First-principles data

ZrSe2 (P-3m1) / CHGNet 0.3.0+D3(BJ) (machine-learned potential) / volume per atom: 25.1 Å³/atom
SnCr2BaO6 (P4/mmm) / PBEsol / volume per atom: 11.3 Å³/atom
MnFeNi2 (Pmmm), -1% biaxial strain in the (001) plane / PBEsol / volume per atom: 10.8 Å³/atom
ZrSnSSe3 (P3m1), -1.2% biaxial strain in the (0001) plane / SevenNet-l3i5+D3(BJ) (machine-learned potential) / volume per atom: 24.4 Å³/atom
ScGe2TaO6 (Fm-3m) / PBEsol / volume per atom: 12.7 Å³/atom
PtSSe (P3m1), P3m1-ordered, unlike-pair fraction 38% / PBE+D3(BJ) / volume per atom: 18.4 Å³/atom
ordered Ge0.125Si0.875 (R3m), ε_biax = -1% in the (0001) plane / LDA / volume per atom: 19.8 Å³/atom
cubic SnSrO3 / PBEsol / volume per atom: 13.4 Å³/atom [experiment: SnSrO3 (Pnma): volume = 13.13 Å³/atom (diffraction)]
LiCo4PBi2 (P4/mmm) / PBEsol / volume per atom: 18.9 Å³/atom
Pt4S3Se3Te2 (Pm) / PBE+D3(BJ) / volume per atom: 20.2 Å³/atom
Ni2CoB3 (Cmcm) / r2SCAN / volume per atom: 7.8 Å³/atom
LaBi2AlO6 (R3) / PBE / volume per atom: 14.8 Å³/atom
Pt2NiSi6 (P-3m1) / PET-OMat-S (machine-learned potential) / volume per atom: 15.5 Å³/atom
Al4P2AsSb (R3m) / PBEsol+D3 / volume per atom: 23.0 Å³/atom
TiNiLa2O6 (Fm-3m) / LDA / volume per atom: 11.3 Å³/atom
NbTi3O8 (P2/m) / SevenNet-l3i5 (machine-learned potential) / volume per atom: 11.1 Å³/atom